First-principles data

crystal, symmetry, theory, atomic volume [Å³/atom], lab value
Cu3Sn, Pmmn, MACE-MPA-0 (machine-learned potential), 14.4, volume 14.05 Å³/atom (diffraction)